| Crystal | Space group | System | Method | Remark | Result | observed |
|---|---|---|---|---|---|---|
| body-centered cubic gold | - | - | r2SCAN | - | DOS within ~0.2 eV of EF 0.274 states/eV per atom; average Fermi velocity 14.59 10⁵ m/s | - |
| ScHf2V | Pmm2 | - | WC | - | DOS within ~0.2 eV of EF 1.119 states/eV per atom; average Fermi velocity 2.231 10⁵ m/s; degree of spin polarisation around EF 22.20 %; highest spin magnetic moment among all atomic sites 1.161 Bohr magnetons | - |
| rutile iridium oxide | - | - | WC | - | DOS within ~0.2 eV of EF 0.477 states/eV per atom | - |
| KPdIn | F-43m | at 4.5 GPa | PBE+SOC | - | DOS within ~0.2 eV of EF 0.500 states/eV per atom | - |
| lutetium disilicide | P6/mmm | - | PBE+D3 | - | DOS within ~0.2 eV of EF 0.550 states/eV per atom; average Fermi velocity 6.923 10⁵ m/s | - |
| SrZnTaO4 | I4mm | - | PBEsol | - | DOS within ~0.2 eV of EF 0.317 states/eV per atom | - |
| ferrous chloride | Fm-3m | - | rev-vdW-DF2 | not the ground state; doubtful: the average over energy may be far from the value at the Fermi level itself, and can even change the other way | DOS within ~0.2 eV of EF 1.765 states/eV per atom | - |
| In4N3P | P3m1 | - | PBEsol | - | DOS within ~0.2 eV of EF 0.101 states/eV per atom | - |
| Si2GeSn | Pmma | +1.6% uniaxial strain along [100] | revPBE | - | DOS within ~0.2 eV of EF 0.091 states/eV per atom | - |
| TiMoN2 | P-6m2 | in the ZrMoN2 lattice | r2SCAN | - | DOS within ~0.2 eV of EF 0.530 states/eV per atom; average Fermi velocity 1.983 10⁵ m/s | - |
| Mn2PtNi | Pmmm | biaxially strained by +1.5% in the (001) plane | PW91 | doubtful | DOS within ~0.2 eV of EF 1.323 states/eV per atom; average Fermi velocity 2.147 10⁵ m/s | - |
| InCuH2O2 | C2 | at 8 GPa | r²SCAN+D4 | - | DOS within ~0.2 eV of EF 0.094 states/eV per atom | - |
| CoFe3 | P4/mmm | biaxially strained by +0.75% in the (001) plane | PBE | - | DOS within ~0.2 eV of EF 0.628 states/eV per atom; average Fermi velocity 3.179 10⁵ m/s; degree of spin polarisation around EF 4.09 %; highest spin magnetic moment among all atomic sites 2.596 Bohr magnetons | - |
| HfNbCN | P4/mmm | - | PBE | - | DOS within ~0.2 eV of EF 0.369 states/eV per atom; average Fermi velocity 7.671 10⁵ m/s | - |
| La2CoSnO6 | Fm-3m | - | r2SCAN | - | DOS within ~0.2 eV of EF 0.603 states/eV per atom; degree of spin polarisation around EF -100 %; highest spin magnetic moment among all atomic sites 2.651 Bohr magnetons | - |
| BaTaTe3 | P6_3/mmc | - | PBE | - | DOS within ~0.2 eV of EF 0.436 states/eV per atom | - |
| TiNbNi4Al2 | P4/mmm | in the TiNbRu4Al2 lattice | AM05 | - | DOS within ~0.2 eV of EF 0.885 states/eV per atom | - |
| TiTaO4 | Cmmm | - | SCAN | - | DOS within ~0.2 eV of EF 0.434 states/eV per atom; degree of spin polarisation around EF 71.00 %; highest spin magnetic moment among all atomic sites 0.491 Bohr magnetons | - |
| WVC2 | Pmm2 | - | SCAN | - | DOS within ~0.2 eV of EF 0.734 states/eV per atom; average Fermi velocity 2.926 10⁵ m/s | - |
| V2Co3Cu3 | C2/m | - | LDA | - | DOS within ~0.2 eV of EF 0.640 states/eV per atom | - |
| Ru3Ge2 | P-6m2 | - | PBEsol | doubtful: the average over energy may be far from the value at the Fermi level itself, and can even change the other way | DOS within ~0.2 eV of EF 1.181 states/eV per atom | - |
| LaPd2Sb2 | P4/nmm | biaxially strained by -0.5% in the (100) plane | PBEsol | - | DOS within ~0.2 eV of EF 0.357 states/eV per atom; E_strain 0.309 meV/atom; mean in-plane stress σ∥ (positive = tensile) -0.579 GPa | - |
| GePb4C5 | R3m | - | PBEsol | - | DOS within ~0.2 eV of EF 0.258 states/eV per atom | - |
| ZrV2Nb2N5 | Imm2 | - | PBEsol | - | DOS within ~0.2 eV of EF 0.559 states/eV per atom | - |
| Ru2PtNi | Pmmm | - | r2SCAN | - | DOS within ~0.2 eV of EF 1.359 states/eV per atom; average Fermi velocity 3.107 10⁵ m/s | - |
| PtAu | P-6m2 | ε_biax = +2.25% in the (0001) plane, all other strains zero | PBEsol | doubtful | DOS within ~0.2 eV of EF 0.571 states/eV per atom | - |
| molybdenum | - | at 6 GPa | revPBE | - | DOS within ~0.2 eV of EF 0.625 states/eV per atom; average Fermi velocity 7.977 10⁵ m/s; Drude plasma energy ħω_p averaged over directions 8.752 eV; ρ × λ (directional average) 5.918 10⁻¹⁶ Ω m² | Mo (Im-3m): product of resistivity and mean free path 7.7 10⁻¹⁶ Ω m² (film, 295 K, by Fuchs' model, Fuchs-Sondheimer fit of resistivity against thickness); Mo (Im-3m) at ambient pressure: plasma energy 5.78 eV (from infrared Drude fit, optical) |
| rock-salt TiN | Fm-3m | - | SCAN | - | DOS within ~0.2 eV of EF 0.403 states/eV per atom; average Fermi velocity 7.381 10⁵ m/s | - |
| Al2W3 | C2/m | - | AM05 | - | DOS within ~0.2 eV of EF 0.393 states/eV per atom | - |
| Ti2VSe3Te3 | P3m1 | - | PBE+D3(BJ) | - | DOS within ~0.2 eV of EF 0.492 states/eV per atom; degree of spin polarisation around EF 17.16 %; highest spin magnetic moment among all atomic sites 1.017 Bohr magnetons | - |
| InSb | P4/mmm | - | PBE | - | DOS within ~0.2 eV of EF 0.521 states/eV per atom; average Fermi velocity 9.363 10⁵ m/s | - |
| CaCu5-type LaCu5 | P6/mmm | - | r2SCAN | - | DOS within ~0.2 eV of EF 0.656 states/eV per atom | - |